compound; symmetry; system; functional; remark; result; lab value
As1 Br2 Na1 Sn2; P6̄m2, #187; -; PBEsol; -; "D_calc 4.974 g/cc; nearest-neighbor distance averaged over all atoms 2.933 Å; unit cell dimension a 4.046 Å; lattice parameter c 11.66 Å; avg. NN distance at the Na site (6 neighbors) 2.972 Å"; -
CsCl-type IrAl; -; -; PBEsol; -; V/N 13 Å^3/atom; -
ordered Sn₀.₂Si₀.₈C; P3m1, #156; -; PBE; -; electron band mass 0.33 m₀; -
Hf3 N6 Ta1 Ti2; C2/m, #12; -; LDA; doubtful: it includes the strain energy of another functional's geometry; E_form -2.0 eV per atom; -
B1 In1 N2; Aem2, #39; -; HSE06@PBE; -; computed lowest direct bandgap 3.109 eV; -
Cr1 O6 W1; Cmm2, #35; +5.4% shear strain between [010] and [001]; PET-OMAD-S (machine-learned potential); -; "energy difference ΔE with respect to the unstrained lattice 6.182 meV per atom; τ_shear 2.346 GPa"; -
Nb1 Sc1 Se8 Sr4; C2/m, #12; at 2 GPa; PBE; -; "longest Nb–X distance (X = first-shell neighbor) 2.576 Å; dilatation ΔV/V -4.091 %"; -
B2 Fe2 Li2 O7; P3̄1c, #163; -; r²SCAN; -; highest spin magnetic moment among all atomic sites 3.980 μB; -
AlNbO₄ (aluminum niobate); P4̄m2, #115; -; AM05; -; lowest optical phonon frequency at Γ (imaginary shown as negative) 24.40 cm⁻¹; -
pseudobrookite-type magnesium dititanate; -; -2% biaxial strain in the (100) plane; GFN1-xTB (tight binding); -; computed lowest direct bandgap 1.753 eV; unstrained MgTi2O5 (pseudobrookite, Cmcm): band gap 3.4 eV
YSc2In2N5; Cm; -3% biaxial strain in the (001) plane, other dimensions held; MACE-MPA-0 (machine-learned potential); -; "energy difference ΔE with respect to the unstrained lattice 31.95 meV per atom; mean in-plane stress σ∥ (positive = tensile) -14.45 GPa"; -
ordered PbHf₀.₅Ti₀.₅O₃; P4mm, #99; at 15 GPa; PET-OMat-S (machine-learned potential); -; V/N 13 Å^3/atom; -
H4 Na2 Ni1 O10 Se2; P1̄, #2; -; PBE; -; highest spin magnetic moment among all atomic sites 1.606 μB; -
ordered YGa₁.₅Al₀.₅N₃; P3m1, #156; on the lattice of Sc2Ga3AlN6; PBEsol; -; "nearest-neighbor distance averaged over all atoms 2.108 Å; avg. NN distance at the Y site (6 neighbors) 2.259 Å"; -
Ga3InO6; R3; -; PBEsol; -; "D_calc 6.686 g/cc; nearest-neighbor distance averaged over all atoms 1.956 Å; unit cell dimension a 5.136 Å; lattice parameter c 13.70 Å; avg. NN distance at the In site (6 neighbors) 2.178 Å"; -
Pt (platinum); -; -; r²SCAN; -; "density of electronic states g(E) within roughly 0.2 eV on either side of the Fermi level 1.753 states/eV per atom; mean Fermi speed 4.271 10⁵ m/s; Voigt–Reuss–Hill shear modulus 55.29 GPa; aggregate Young's modulus Y (VRH) 155.4 GPa; elastic modulus C11 334.3 GPa; elastic modulus C12 243.8 GPa"; shear modulus 61 GPa (polycrystal, 291 K, pure, cast), Young's modulus 172 GPa (in tension), C11 347 GPa (cubic, single crystal, 298 K), C12 254 GPa (fcc)
GeSnC; P3m1; -; PET-MAD-S 1.6 (machine-learned potential); -; V/N 21 Å^3/atom; -
Al2 Pd1; Fm3̄m, #225; -; PBE; -; "elastic modulus C44 37.60 GPa; νH 0.363; aggregate compressional wave velocity VP 5.518 km s⁻¹; transverse elastic wave velocity in the polycrystal 2.561 km s⁻¹; Debye temperature from elastic constants 330.5 K"; -
O8 Si3 Ti1; P3m1, #156; +1.5% biaxial strain in the (10-10) plane; GLLB-SC; doubtful; electron band mass 6.77 m₀; -
Li2 O6 Sb1 Ta1; P4/m, #83; -; PET-OMat-S (machine-learned potential); -; V/N 12 Å^3/atom; -
ZrO2; P42/nmc; +3.6% uniaxial strain along [110], other dimensions held; r²SCAN; -; electron band mass 0.79 m₀; -
rock-salt indium phosphide; Fm3̄m, #225; -; PBEsol; -; V/N 20 Å^3/atom; InP (F-43m): volume 25.27 Å³/atom (diffraction)
Au4 Ge1 Mg1; P6̄m2, #187; -; SevenNet-l3i5 (machine-learned potential); -; E_form -0.2 eV per atom; -
LaAlO₃ (lanthanum aluminate); Imma, #74; -; PBE+D3; -; directionally averaged hole effective mass (harmonic mean) 1.580 m₀; -
t-tellurium; -; +1% biaxial strain in the (0001) plane; PET-MAD-S 1.6+D3(BJ) (machine-learned potential); -; lowest optical phonon frequency at Γ (imaginary shown as negative) 87.38 cm⁻¹; -
Al1 Ga2 In3 Sb6; C222, #21; -; HSEsol; -; computed lowest direct bandgap 0.494 eV; -
Sn (tin); R3̄, #148; -; PET-OMAD-S (machine-learned potential); -; V/N 31 Å^3/atom; Sn (I41/amd): volume 27.06 Å³/atom (298 K, diffraction)
Fe3GaN; Pm-3m; -; RPBE; doubtful: a missing or small moment may come from starting with too little spin, or none; density of electronic states g(E) within roughly 0.2 eV on either side of the Fermi level 1.240 states/eV per atom; -
Cl2 Ga2 O5 Sr3; I4/mmm, #139; -; r2SCAN+D3(BJ); -; electron band mass 0.35 m₀; -
ordered Sc₀.₅Ga₀.₅N; P4/mmm, #123; on the lattice of ScInN2; LDA; -; B0 117 GPa; -
wurtzite CdSe; P63mc; -; PBEsol; -; V/N 28 Å^3/atom; volume 28.05 Å³/atom (diffraction)
Bi1 Cr6 Ga1; P6̄m2, #187; -; r2SCAN+rVV10; -; magnetic moment per atom 0.2 μB per atom; -